[LDA] calcium tin sulfide CaSn2S3 (P-3m1): strong-absorption onset (α = 10 μm⁻¹) = 1.828 eV, R at 589 nm = 41.86 %, index of refraction at 589 nm = 4.518, 589 nm extinction coefficient = 0.799, index of refraction at 193 nm = 1.047, 193 nm extinction coefficient = 1.858
[r2SCAN+rVV10] C4H12Cl2CoN20 (P4nc), at 4 GPa (remark: doubtful): electron band mass = 9.20 mₑ
[HSE06+D3] C6H12N2O4 (P-1), at 2 GPa: theoretical Eg^dir = 4.856 eV
[PBEsol] Ag2SiS3 (P21/c), +3% uniaxial strain along [010]: atomic volume = 20.6 Å³/atom
[MACE-MPA-0 (machine-learned potential)] silver indium antimonide AgIn6Sb (P4/mmm) (remark: doubtful: it relaxed to a cell whose proportions differ from the given one's by over 8%): frequency of the lowest Γ-point optical mode (negative values denote imaginary frequencies) = -26.61 cm^-1
[r2SCAN-L] PtAg3 intermetallic (Pm-3m): atomic volume = 17.1 Å³/atom
[PBEsol] Fe3Sn2 intermetallic (R-3m), at 6 GPa: density of states within about 0.2 eV of the Fermi energy = 0.684 states/eV per atom, spin polarization around the Fermi energy = -1.53 %, largest local spin magnetic moment μ_spin = 1.979 μB [experiment: Fe3Sn2 (rhombohedral, R-3m) at ambient pressure: ordered moment = 2.02 μB (for Fe, 4.2 K)]
[PET-OMat-S (machine-learned potential)] zirconium vanadium copper silicide ZrVCu2Si4 (P4mm): arithmetic mean of the Voigt and Reuss shear moduli = 80.46 GPa, VRH Young's modulus = 201.8 GPa, C11 = 223.8 GPa, C12 = 115.8 GPa, C13 = 91.12 GPa, C33 = 196.1 GPa
[rev-vdW-DF2] hafnium titanium oxide Hf3TiO8 (Pm-3m): atomic volume = 10.4 Å³/atom
[HSE06] Mo4CuGeC2 (P-6m2) (remark: without LO-TO splitting): highest Γ-point phonon frequency = 628 cm^-1
[r2SCAN+rVV10] GeC (P3m1): density of states within about 0.2 eV of the Fermi energy = 0.182 states/eV per atom
[MACE-MPA-0 (machine-learned potential)] α-Li2O: atomic volume = 8.4 Å³/atom [experiment: volume = 8.23 Å³/atom (diffraction)]
[PET-OMat-S (machine-learned potential)] Be2Zn5S5Se2 (R3m): C44 = 31.38 GPa, Poisson's ratio (Hill) = 0.284, polycrystalline longitudinal sound velocity = 5.349 km s⁻¹, transverse wave speed cT in a polycrystalline solid = 2.938 km s⁻¹, Debye temperature (elastic) = 362.3 K
[r2SCAN] zirconium cobalt germanide ZrCo2Ge3 (I4/mmm), -1% biaxial strain in the (001) plane: relative change in the (001) interplanar spacing = 0.736 %
[B3LYP] MnZnSc4Se8 (F-43m): theoretical band gap = 1.57 eV
[HSE06] magnesium cadmium tin selenide Mg3CdSn2Se6 (P4mm) (remark: doubtful: it includes the strain energy of another functional's geometry): formation energy from the elements = -0.62 eV atom⁻¹